Simulation summary

formula & functional & longitudinal sound speed [km s⁻¹] & transverse acoustic velocity [km s⁻¹] & characteristic Debye temperature Θ [K] & experiment \\
\hline
rhombohedral Sb$_{2}$Te$_{3}$ & r2SCAN+rVV10 & 3.02 & 1.79 & 177 & longitudinal speed of sound 2.95 km/s (polycrystal, 300 K, resonant ultrasound), transverse speed of sound 1.75 km/s (polycrystal, 300 K, resonant ultrasound), Debye temperature 160 K (approximate value) \\